We ran SevenNet-l3i5 (machine-learned potential) on HfVN$_{2}$ (Ama2) and found that its maximum zone-centre vibrational frequency of the computational cell is 717.0 cm-1 and its energy relative to the P$\bar{6}$m2 ordering is 13.14 meV/atom.
When TiTa$_{2}$ (P$\bar{3}$m1) is calculated with DFT-PBE, the softest optical mode frequency at q = 0 (negative if unstable) is 82.39 cm-1.
When Li$_{2}$TaNbO$_{6}$ (R$\bar{3}$) is calculated with DFT-PBEsol (remark: doubtful: it includes the strain energy of another functional's geometry), the formation energy from the elements is -2.66 eV/atom.
When NbPt$_{2}$Te$_{6}$ (C2/m) is calculated with DFT-PBEsol, the V/N is 25.5 Å^3/atom.
When Cs₂NaBiI₆ (No. 225) ((111)-plane biaxial strain: +1.5%, cell clamped out of plane) is calculated with HSE06@PBE, the calculated direct gap E$_{g}$,dir is 3.186 eV.
When InGaPAs (R3m) is calculated with DFT-PBEsol, the V/N is 24.2 Å^3/atom.
When CoNiF$_{4}$ (P2$_{1}$/c) (-0.75% uniaxial strain along [010]) is calculated with DFT-PBEsol, the net spin moment is 0.00 μ_B/atom.
We ran DFT-PBE on InAlSb2 (P-4m2) (on the lattice of GaAlSb2) and found that its polycrystalline shear modulus in the Voigt-Reuss-Hill approximation is 24.05 GPa, its Hill-averaged Young's modulus is 64.29 GPa, its elastic stiffness coefficient c$_{11}$ is 104.0 GPa, its elastic stiffness coefficient c$_{12}$ is 38.87 GPa and its elastic stiffness coefficient c$_{13}$ is 54.93 GPa.
When GeSi$_{3}$O$_{8}$ (Cmmm) is calculated with PBE0@PBE, the calculated E$_{gap}$ is 6.70 eV.
When ilmenite-type MnSnO$_{3}$ (+1.5% uniaxial strain along [1-100], other dimensions held) is calculated with DFT-PBEsol, the average distance from each atom to its closest neighbor is 2.069 Å, the shortest bond length from Sn to its first coordination sphere is 2.056 Å and the largest Sn–ligand distance in the first coordination shell is 2.142 Å.
We ran DFT-PBEsol on Y$_{2}$TeO$_{6}$ (R$\bar{3}$) and found that its effective mass of electrons is 0.68 m_e.
When In$_{2}$ScAlO$_{6}$ (Cm) (-3% uniaxial strain along [100], other dimensions held) is calculated with DFT (LDA), the calculated direct gap E$_{g}$,dir is 2.303 eV.
We ran SevenNet-l3i5+D3(BJ) (machine-learned potential) on CdMg$_{3}$S$_{2}$Se$_{2}$ (P3m1) (at 8 GPa) and found that its V/N is 22.0 Å^3/atom.
When ZrSn$_{3}$S$_{8}$ (R$\bar{3}$m) (+1.5% biaxial strain in the (0001) plane) is calculated with DFT-PBE (remark: without LO-TO splitting), the highest optical phonon frequency at Γ is 314 cm-1.
We ran DFT-r2SCAN on MgNi$_{2}$Zn (Fm$\bar{3}$m) and found that its V/N is 12.4 Å^3/atom.
When SiO2 (P42/mnm) is measured, the optical gap is 8.75 eV (single crystal, 290 K, optical absorption threshold). When SiO$_{2}$ (P6$_{4}$22) is calculated with PW91, the calculated direct gap E$_{g}$,dir is 5.884 eV.
We ran DFT-r2SCAN on Ca$_{6}$MnFe$_{3}$O$_{12}$ (C2) and found that its net spin moment is 0.04 μ_B/atom.
We ran SCAN on Bi$_{4}$P$_{3}$Cl$_{3}$ (Cm) and found that its calculated E$_{gap}$ is 0.00 eV.
When WMoCSi (P3m1) is calculated with rSCAN, the V/N is 12.5 Å^3/atom.
We ran DFT-r2SCAN on CdNiPCl (I$\bar{4}$m2) and found that its density of electronic states g(E) within roughly 0.2 eV on either side of the Fermi level is 0.645 states/eV per atom.
We ran PBE0@PBE on SrMg$_{2}$P$_{2}$ (P$\bar{3}$m1) and found that its calculated E$_{gap}$ is 2.81 eV.
When MgPbSSe (R3m) (-2.4% biaxial strain in the (11-20) plane) is calculated with DFT-PBE, the effective mass of electrons is 0.27 m_e.
When YSc2GaN4 (P1) is calculated with DFT (LDA), the formation energy from the elements is -1.91 eV/atom.
When LiOH (R3m) (-1.5% uniaxial strain along [0001]) is calculated with DFT-r2SCAN, the softest optical mode frequency at q = 0 (negative if unstable) is 375.3 cm-1 and the average ε$_{∞}$ is 2.420.
When SiGe (P3m1) (+0.75% shear strain between [1-100] and [0001]) is calculated with GFN1-xTB (tight binding) (remark: doubtful), the effective mass of electrons is 0.33 m_e.
We ran PW91 on Pb$_{2}$ZrNbO$_{6}$ (P4/mmm) (+3% uniaxial strain along [001]) and found that its density of electronic states g(E) within roughly 0.2 eV on either side of the Fermi level is 0.340 states/eV per atom.
When LaPd$_{2}$Si$_{3}$ (P6/mmm) is calculated with PET-OMat-S (machine-learned potential), the elastic stiffness coefficient c$_{44}$ is 32.39 GPa, the Poisson's ratio from the Hill-averaged bulk and shear moduli is 0.350, the polycrystalline P-wave velocity is 4.765 km/s, the speed of sound (shear waves, polycrystal) is 2.288 km/s and the Debye temperature (elastic) is 294.7 K.
We ran DFT (LDA) on Ge$_{8}$Si$_{7}$C (Cm) (-1.6% uniaxial strain along [001]) and found that its largest Ge–ligand distance in the first coordination shell is 2.439 Å and its mean strain normal to the load axis is 0.413 %.
When Nb3ZrO8 (Cmmm) (+3.6% biaxial strain in the (010) plane) is calculated with DFT-r2SCAN, the unit-cell edge length a is 7.336 Å, the unit cell dimension b is 9.764 Å, the cell parameter along the c axis is 3.668 Å, the density ρ is 6.295 g/cm3, the average distance from each atom to its closest neighbor is 2.190 Å and the shortest bond length from Zr to its first coordination sphere is 2.224 Å.
When W2MoGe3Si3 (I4mm) is calculated with DFT-PBEsol, the calculated E$_{gap}$ is 0.00 eV.
We ran revTPSS on Pt$_{4}$Ni$_{4}$Ge$_{3}$Si$_{5}$ (Pm) (remark: doubtful: it includes the strain energy of another functional's geometry) and found that its formation energy from the elements is -0.57 eV/atom.
When PtPdSn$_{8}$ (C222) is calculated with PET-OMat-S (machine-learned potential), the polycrystalline shear modulus in the Voigt-Reuss-Hill approximation is 20.87 GPa and the Hill-averaged Young's modulus is 54.97 GPa.